Simulation summary

vdW-DF-cx run on Heusler Ru₂SnTi (space group No. 225) finished: atomic volume = 15 A^3/atom
MS2 run on beta-UO3 (space group P21) finished: atomic volume = 15 A^3/atom; vs experiment: UO3 (Pm-3m): volume = 18.06 Å³/atom (diffraction)
optB86b-vdW run on β-CN₂Sr finished: atomic volume = 17 A^3/atom; vs experiment: volume = 17.12 Å³/atom (293 K, diffraction)
MS2 run on melilite-type MgO₇Si₂Sr₂ finished: atomic volume = 14 A^3/atom; vs experiment: volume = 13.81 Å³/atom (293 K, diffraction)
r²SCAN+D3 run on SrGe2 (space group P-3m1) finished: atomic volume = 25 A^3/atom; vs experiment: volume = 25.11 Å³/atom (diffraction)
r²SCAN-L run on UB2 (space group P6/mmm) finished: atomic volume = 11 A^3/atom; vs experiment: volume = 11.28 Å³/atom (diffraction)
PBEsol run on ThCr2Si2-type As₂BaPd₂ finished: atomic volume = 21 A^3/atom
r²SCANh run on anglesite (O₄PbS) (space group No. 62) finished: atomic volume = 13 A^3/atom
PBEsol run on orthorhombic Ba₂InSe₅Sm (space group No. 36) finished: atomic volume = 29 A^3/atom; vs experiment: volume = 29.67 Å³/atom (153 K, diffraction)
AM05 run on hexagonal Pb₃Sc₅ (space group No. 193) finished: atomic volume = 24 A^3/atom; vs experiment: volume = 23.90 Å³/atom (diffraction)
PET-OMat (a learned potential that was trained on PBE), at its own relaxed structure and not DFT's run on cubic O₂U (space group No. 225) finished: atomic volume = 13 A^3/atom; vs experiment: volume = 13.63 Å³/atom (diffraction)
LAK run on Na2ZnGe2S6 (space group Cc) finished: atomic volume = 24 A^3/atom; vs experiment: volume = 22.68 Å³/atom (293 K, diffraction)
vdW-DF2 run on orthorhombic ISSc (space group No. 59) finished: atomic volume = 32 A^3/atom
HSE06 run on orthorhombic GeTe₄Zr (space group No. 36) finished: atomic volume = 31 A^3/atom; vs experiment: volume = 29.04 Å³/atom (150 K, diffraction)
PBE run on orthorhombic AgCs₂F₄ (space group No. 64) finished: atomic volume = 23 A^3/atom; vs experiment: AgCs2F4 (I4/mmm): volume = 21.27 Å³/atom (diffraction)
r²SCAN+D4 run on tetragonal BaC₂ finished: atomic volume = 23 A^3/atom
MACE-MPA-0 (a learned potential that was trained on PBE), at its own relaxed structure and not DFT's run on scacchite (Cl₂Mn) (space group No. 166) finished: atomic volume = 30 A^3/atom
r²SCAN+D4 run on Zr2Ga (space group I4/mcm) finished: atomic volume = 20 A^3/atom; vs experiment: volume = 20.39 Å³/atom (diffraction)
PBE0 run on monoclinic Li₂SO₄·H₂O (space group No. 4) finished: atomic volume = 10 A^3/atom; vs experiment: volume = 10.33 Å³/atom (diffraction)
r²SCAN+rVV10 run on Sr2YNbO6 (space group P21/c) finished: atomic volume = 14 A^3/atom; vs experiment: volume = 14.05 Å³/atom (293 K, diffraction)
r²SCAN+D4 run on cubic BaSnO3 (space group Pm-3m) finished: atomic volume = 14 A^3/atom; vs experiment: volume = 13.87 Å³/atom (diffraction)
r²SCAN+D3 run on cubic perovskite CaO₃Zr finished: atomic volume = 14 A^3/atom; vs experiment: volume = 12.99 Å³/atom (diffraction)
optB88-vdW run on hcp Gd (space group P63/mmc) finished: atomic volume = 32 A^3/atom; vs experiment: volume = 33.10 Å³/atom (diffraction)
r²SCAN0 run on cotunnite-type H₂Sr finished: atomic volume = 15 A^3/atom; vs experiment: volume = 14.93 Å³/atom (293 K, diffraction)
PBE0 run on tetragonal MoO₅V (space group No. 85) finished: atomic volume = 15 A^3/atom; vs experiment: volume = 13.30 Å³/atom (diffraction)
r²SCAN+rVV10 run on FeOCl (space group Pmmn) finished: atomic volume = 16 A^3/atom; vs experiment: volume = 16.47 Å³/atom (diffraction)
rVV10 run on half-Heusler BiLaPd finished: atomic volume = 29 A^3/atom
SCAN run on rock salt CNb finished: atomic volume = 11 A^3/atom; vs experiment: volume = 11.16 Å³/atom (diffraction)
vdW-DF-cx run on trigonal As₂Mn₂Zn (space group No. 164) finished: atomic volume = 17 A^3/atom; vs experiment: volume = 19.13 Å³/atom (diffraction)
PBEsol run on rock salt MnO finished: atomic volume = 10 A^3/atom; vs experiment: volume = 11.02 Å³/atom (diffraction)
HSE06 run on hexagonal InSc₃ finished: atomic volume = 23 A^3/atom; vs experiment: volume = 23.13 Å³/atom (diffraction)
PBE0 run on hexagonal CuDyGe (space group No. 186) finished: atomic volume = 19 A^3/atom